ordered Ag2ZnSn0.5Si0.5O4 [P1, No. 1], -1.6% biaxial strain in the (100) plane / hybrid DFT (HSE06) / volume: 14.0 Å³/atom
Hg2Be2SeTe3 [P3m1] / PET-OMat-S (machine-learned potential) / elastic constant C44: 19.98 GPa / Poisson's ratio (Hill average): 0.300 / longitudinal speed of sound in a polycrystal: 3.267 km/s / transverse speed of sound in a polycrystal: 1.745 km/s / elastic Debye temperature: 191.2 K
Mn2Fe3Ga4 [P-3m1], at 12 GPa / PBEsol+DMFT / theoretical band gap: 0.00 eV
RuCoPt2Al6 [P3m1, No. 156] / SG4 / density of states within about 0.2 eV of the Fermi level: 0.576 states/eV per atom
Ba6SnO8 [Fm-3m], -1.5% biaxial strain in the (001) plane / DFT (r2SCAN) / theoretical band gap: 1.84 eV
Zr4HfVN6 [C2/m, No. 12] / DFT-PBEsol / theoretical band gap: 0.00 eV
CrCd3 [Pm-3m] / WC (remark: not the ground state; without LO-TO splitting) / highest zone-center phonon: 172 cm-1
Zr3CN2 [P-3m1, No. 164] / DFT (r2SCAN) / density of states within about 0.4 eV of the Fermi level: 0.273 states/eV per atom / energy relative to the P-6m2 order: -2.538 meV/atom
Ba2LaNbO6 [C2/m], +1.5% uniaxial strain along [010] / PET-MAD-S 1.6 (machine-learned potential) / volume: 16.3 Å³/atom [expt.: unstrained Ba2LaNbO6 (C2/m): volume 15.61 Å³/atom (300 K, diffraction)]
Y2CoNi3Si4 [P-4m2, No. 115] / DFT (r2SCAN) / density of states within about 0.2 eV of the Fermi level: 0.392 states/eV per atom / spin polarisation near the Fermi level: 13.80 % / largest spin moment on one atom: 0.836 μB
BeNa2F4 [I-42m, No. 121] / HSE06+BSE / binding energy of the lowest direct exciton: 1.960 eV / energy of the lowest bright exciton: 7.457 eV / refractive index at 589 nm with excitons: 1.387
WSeTe, sheet / r2SCAN+rVV10 / mean distance to the nearest neighbour: 2.610 Å / height between the outermost atoms: 10.96 Å / lattice constant a: 3.394 Å / mean distance from the W site to its 6 nearest neighbours: 2.645 Å
InGaAl5P7 [R3m, No. 160], +2% biaxial strain in the (0001) plane / DFT (r2SCAN) / theoretical band gap: 1.61 eV
MnIr8 [I4/mmm, No. 139] / DFT (r2SCAN) / magnetic moment: 0.15 μB/atom
Pd4NiCuSn2 [Pmmm], +1.5% shear strain between [010] and [001] / MACE-MPA-0 (machine-learned potential) / lowest optical phonon at the zone centre (negative if imaginary): 75.68 cm⁻¹
SrSiTaVO8 [P3, No. 143] / hybrid DFT (HSE06) / theoretical band gap: 4.55 eV
MnCo4Pd4 [I4/mmm] / DFT-PBEsol / density: 10.34 g/cm³ / mean distance to the nearest neighbour: 2.486 Å / lattice constant a: 7.962 Å / lattice constant c: 3.630 Å / mean distance from the Pd site to its 12 nearest neighbours: 2.654 Å
HgBe4S2Te3 [R3m, No. 160] / PET-OMAD-S (machine-learned potential) / shear modulus (Hill average): 29.01 GPa / Young's modulus (Hill average): 75.27 GPa / elastic constant C11: 94.92 GPa / elastic constant C12: 35.58 GPa / elastic constant C13: 42.58 GPa / elastic constant C33: 136.6 GPa
CsVSe2 [C2/c, No. 15], spins ferromagnetic / DFT-PBEsol / magnetic moment: 0.10 μB/atom
As10Te3 [R-3m, No. 166], at 6 GPa / r2SCAN+D3(BJ) / change in volume: -10.38 %
AuLi2 [Immm, No. 71] / PET-OMAD-S (machine-learned potential) / formation energy: -0.43 eV/atom
MgHg4SeTe4 [Imm2] / hybrid DFT (HSE06) / theoretical band gap: 0.38 eV
Mo3AlC2 MAX phase / DFT (r2SCAN) / formation energy: -0.08 eV/atom
NiMo5Ir2 [P-4m2, No. 115], on the lattice of TiMo5Ir2 / DFT-PBEsol / density of states within about 0.2 eV of the Fermi level: 1.044 states/eV per atom
Cs3InF6 [Fm-3m, No. 225] / WC / formation energy: -2.70 eV/atom
MnFe2PtNi2 [P2/m, No. 10] / DFT-PBEsol / magnetic moment: 1.65 μB/atom
SrPbGe2O6 [Fm-3m, No. 225] / SevenNet-0 (machine-learned potential) / formation energy: -1.79 eV/atom
Rb2Ga2As2O [C2/m, No. 12], on the lattice of Rb2In2As2O / hybrid DFT (HSE06) / theoretical band gap: 0.94 eV
scheelite-type barium tungstate, +6.75% shear strain between [001] and [110] / DFT (r2SCAN) (remark: doubtful) / electron effective mass: 1.74 m_e
CrGaB2O6 [R-3, No. 148], +2.25% uniaxial strain along [0001] / AK13 (remark: doubtful) / electron effective mass: 4.59 m_e
AlAuB4 [P6/mmm, No. 191] / MACE-MPA-0 (machine-learned potential) / volume: 9.3 Å³/atom
cubic CaVO3 [Pm-3m, No. 221] / optB88-vdW (remark: doubtful) / formation energy: -3.08 eV/atom